[LDA] rhombohedral CdZnSeTe (R3m), (112̄0)-oriented surface, film 8.4 angstroms in thickness: calculated minimum direct energy gap = 1.441 eV
[LDA] rhombohedral SnBiSbTe₄ (R3m), two-dimensional (2D) nanosheet, 1L nanosheet: calculated minimum direct energy gap = 0.859 eV
[HSE06@PBE] monoclinic Hf₂ZrS₅Se (Cm): calculated minimum direct energy gap = 1.863 eV
[PBE] cubic MgF₂ (Pa3̄): calculated minimum direct energy gap = 7.157 eV [measured: MgF2 (P42/mnm): band gap 12.4 eV (reflectance)]
[HSE06@PBE] chalcopyrite AgGaS₂, (110)-oriented surface, film 6.1 angstroms in thickness: calculated minimum direct energy gap = 3.038 eV [measured: bulk AgGaS2 (I-42d): band gap 2.7 eV]
[HSE06@PBE] trigonal LiAlS₂ (P3m1), (112̄0)-oriented surface, film 7.5 angstroms in thickness: calculated minimum direct energy gap = 3.850 eV
[PBEsol] rhombohedral ZnGaPS (R3m), (112̄0)-oriented surface, film 5.7 angstroms in thickness: calculated minimum direct energy gap = 1.218 eV
[LDA (VWN)] orthorhombic GeS (Pnma), sheet, 2 layers: calculated minimum direct energy gap = 1.389 eV [measured: bulk GeS (Pnma): smallest direct gap 1.6 eV (single crystal, room-temperature absorption)]
[LDA] monoclinic Sb₂SeTe₂ (Pm), two-dimensional (2D) nanosheet, 1L nanosheet: calculated minimum direct energy gap = 0.891 eV [measured: bulk Sb2SeTe2 (R-3m): band gap 0.34 eV (296 K, optical transmission)]
[LDA] B2O3 (R-3c), sheet, 1 layer: calculated minimum direct energy gap = 5.798 eV
[HSE06@PBE] monoclinic Al₂GeSiO₇ (Cm), (010)-oriented surface, film 3.9 angstroms in thickness: calculated minimum direct energy gap = 2.952 eV
[PBEsol+D3(BJ)] tetragonal ordered AgI₀.₅Br₀.₅ (P4/nmm): calculated minimum direct energy gap = 2.213 eV
[HSE06@PBE] rhombohedral Cs₂O (R3̄m): calculated minimum direct energy gap = 2.371 eV [measured: smallest direct gap 2.2 eV (powder, 4.2 K, optical absorption)]
[HSE06@PBE] tetragonal CdTeMoO₆ (P4̄2₁m), two-dimensional (2D) nanosheet, 1L nanosheet: calculated minimum direct energy gap = 4.767 eV [measured: bulk CdTeMoO6 (tetragonal, P-421m): band gap 3.59 eV]
[revPBE] orthorhombic BN (Fmm2), two-dimensional (2D) nanosheet, layer count 5: calculated minimum direct energy gap = 4.468 eV [measured: BN (hexagonal layered, P63/mmc): smallest direct gap 6.36 eV (film, 300 K, photocurrent excitation spectroscopy)]
[revPBE+D3(BJ)] rhombohedral GaS (R3̄m), two-dimensional (2D) nanosheet, 1L nanosheet: calculated minimum direct energy gap = 2.693 eV [measured: GaS (3-layer polytype, R-3m): band gap 2.55 eV (film, room-temperature photoluminescence)]
[PBE0@PBE] WZ GaAs: calculated minimum direct energy gap = 1.768 eV [measured: GaAs (zincblende, F-43m): band gap 1.42 eV (300 K, spectroscopic ellipsometry)]
[HSE03] trigonal ScGaAlN₃ (P3m1): calculated minimum direct energy gap = 3.557 eV
[PBE+D3(BJ)] monoclinic NaNbCl₆ (P2₁/c), two-dimensional (2D) nanosheet, 1L nanosheet: calculated minimum direct energy gap = 2.311 eV
[GLLB-SC] chalcopyrite MgSiN₂, (110)-oriented surface, film 11.4 angstroms in thickness: calculated minimum direct energy gap = 5.636 eV [measured: MgSiN2 (Pna21): smallest direct gap 6.35 eV (film, optical transmittance)]
[HSE06@PBE] PbSnO2 (P4mm), sheet, 3 layers: calculated minimum direct energy gap = 0.986 eV
[HSE06@PBE] trigonal SnO₂ (P3₁21), (0001)-oriented surface, film 10.4 angstroms in thickness: calculated minimum direct energy gap = 3.335 eV [measured: bulk SnO2 (tetragonal, P42/mnm): band gap 3.6 eV]
[PBE0+D3(BJ)-ATM] rhombohedral ordered InP₀.₈As₀.₂ (R3m): calculated minimum direct energy gap = 1.439 eV
[rVV10] triclinic SnGeBi₄Te₈ (P1̄), two-dimensional (2D) nanosheet, 1L nanosheet: calculated minimum direct energy gap = 0.960 eV